First-principles data

compound; space group; case; theory; remark; calculated bandgap energy [eV]; measured
wurtzite AlN; P63mc; -3.6% isotropic strain within the (10-10) plane; TPSSh; -; 5.3; unstrained AlN (wurtzite, P63mc): band gap = 6.2 eV (300 K, direct)
CaMgAu2; C2/m; -; r2SCAN+D3(BJ); -; 0.0; -
MgCoSb; F-43m; -; mBEEF; -; 0.0; -
Sr2FeTaO6; Fm-3m; -; HSE06; not the ground state; 2.9; Sr2FeTaO6 (alloy, Pnma): band gap = 2.08 eV (nanostructure, diffuse reflectance)
LiBaBO3; C2/m; -; HSE06; -; 5.8; -
PtAg3; C2/m; -; PBEsol; -; 0.0; -
CdHgZn2Se4; Cm; uniaxially strained by +2% along [100], zero transverse strain; PBEsol; -; 0.2; -
Sc2InGaN4; Pm; -; AM05; -; 1.6; -
LiZnInSe3; P1; -; PBEsol; -; 1.2; -
AgAlO2; P63/mmc; -; DD-RSH-CAM; -; 3.4; AgAlO2 (Pna21): band gap = 2.95 eV (powder)
IrAl2; Fm-3m; -; HSE06; -; 0.0; -
In3Al2P2As3; R3m; -; PBEsol; -; 0.6; -